DFT results

With PBE, we obtain for a 2D sheet of InScTe3 (remark: without LO-TO splitting) a highest zone-center phonon frequency of 228 cm⁻¹. With PBE0@PBE, we obtain for wurtzite LiF (under biaxial strain of -1% in the (0001) plane) a calculated smallest direct gap of 10.73 eV. Experimentally, unstrained LiF (Fm-3m) has a band gap of 13.6 eV (direct). With PBE, we obtain for AgBa2Si3 in Fddd, No. 70 a volume of 26.8 Å³ per atom. As measured, AgBa2Si3 (Fddd) has a volume of 26.30 Å³/atom (diffraction). With PET-OMAD-S (machine-learned potential), we obtain for Al2Ga2N3P in Pmm2, No. 25 a shear modulus (Hill average) of 74.32 GPa and a Young's modulus (Hill average) of 191.3 GPa. Calculations on SnLi2F6 in P-31m, No. 162 (under uniaxial strain of -0.5% in the [11-20] direction) with PBE yield a mean electron effective mass of 0.81 electron masses. Calculations on Ti4AlC2Bi in P-6m2, No. 187 (keeping the Ti4AlC2Sb lattice) with r2SCAN yield a density of states within about 0.2 eV of the Fermi level of 0.394 states/eV per atom. With GFN1-xTB (tight binding), we obtain for rutile TiO2 a calculated smallest direct gap of 1.492 eV. Experimentally, it has a smallest direct gap of 3.2 eV (rutile). With HSE06@PBE, we obtain for Zn2HgCdS4 in P3m1, No. 156 (under biaxial strain of +3% in the (0001) plane) a calculated smallest direct gap of 1.663 eV. Calculations on NbScPb2O6 in Pmm2, No. 25 with PBE (remark: doubtful: it includes the strain energy of another functional's geometry) yield a formation energy of -2.27 eV per atom. With r2SCAN, we obtain for AlGa2InO6 in R3, No. 146 (remark: without LO-TO splitting) a highest zone-center phonon frequency of 696 cm⁻¹. Calculations on LuZnFeO4 in R3m with PBEsol yield a net magnetic moment of 0.40 μB per atom. Calculations on W2GeSiO8 in C2/m, No. 12 with LDA yield a density of states within about 0.4 eV of the Fermi level of 0.306 states/eV per atom.